Simulation summary

Within DFT-HSE06, the titanium oxide TiO₂ (space group P4₂/nmc) is found to have a calculated band gap of 3.98 eV. In experiments on TiO2 (anatase, I41/amd), the band gap is 3.2 eV.

Within r²SCAN+D3(BJ)-ATM, the copper fluoride CuF₂ (space group P4₂/mnm) (+2.4% biaxial strain in the (001) plane) is found to have a calculated band gap of 0.00 eV.

3C-AlN (+0.8% biaxial strain in the (110) plane) was studied in GW (G₀W₀@PBE), where its calculated band gap equals 4.63 eV. Experiment gives unstrained AlN (zinc blende, F-43m) a band gap of 5.34 eV (indirect).

TiSnS4 (space group P-3m1) (-0.8% biaxial strain in the (0001) plane) was studied in DFT-HSE06, where its calculated band gap equals 1.04 eV.

BPO₄ (space group I222) (+3% uniaxial strain along [100]) was studied in HSE06@PBE, where its calculated band gap equals 7.62 eV.

the cadmium chloride CdCl₂ (space group R-3m) was studied in HSE06@PBE, where its calculated band gap equals 4.78 eV. When it is measured, the band gap is 6.4 eV (single crystal, near-normal-incidence reflectance).

Mg3Cd2ZnSe6 (space group P1) (P1 order with 60% unlike pairs) was studied in HSE06@PBE, where its calculated band gap equals 2.47 eV.

Within GFN1-xTB (tight binding), Si₃C₅ (space group P-43m) (-2.25% biaxial strain in the (001) plane) is found to have a calculated band gap of 1.81 eV.

Within DFT-PBE, VSn2 (space group Fddd) is found to have a calculated band gap of 0.00 eV.

Sn₅S₃Se₇ (space group Cm) (+4.5% shear strain between [010] and [100]) was studied in HSE06@PBE, where its calculated band gap equals 1.06 eV.

Within HSE06@PBE, the thallium sodium chloride TlNaCl₂ (space group R-3m) (on the lattice of KNaCl2) is found to have a calculated band gap of 4.05 eV.

Sn₂S₃Se (space group P2/m) was studied in PBE+D3(BJ), where its calculated band gap equals 0.85 eV.